Computed values

GaAs by Tersoff (force field) -> volume 22.6 Å³/atom; vs observed: volume = 22.59 Å³/atom (diffraction)